DFT results

Within GGA-PBE, Ga3AlN4 [P3m1] (at 10 GPa) is found to have a cell volume per atom of 11.2 Å3/atom.

Within optB88-vdW, Li₂PbNAs [P4/mmm] (+0.5% biaxial strain in the (001) plane) is found to have a cell volume per atom of 17.2 Å3/atom.

Hf₂TaNbC₄ [I4/mmm] was studied in GGA-PBE, where its cell volume per atom equals 11.8 Å3/atom.

Within MACE-MPA-0 (machine-learned potential), HoOs₂Sn₂ [I4/mmm] is found to have a cell volume per atom of 21.6 Å3/atom.

Within GGA-PBE, Sr₂CaMoO₆ [Fm3̄m] is found to have a cell volume per atom of 14.3 Å3/atom. In the lab, Sr2CaMoO6 (P21/c) shows a volume of 13.79 Å³/atom (diffraction).

Within MACE-MPA-0 (machine-learned potential), NaSr₃BiO₆ [R3̄c] (+1.2% uniaxial strain along [1-100]) is found to have a cell volume per atom of 16.0 Å3/atom.

Within GGA-PBEsol, Mg₂STe [P3m1] is found to have a cell volume per atom of 27.5 Å3/atom.

AgCu [P4/mmm] was studied in LDA, where its cell volume per atom equals 13.6 Å3/atom.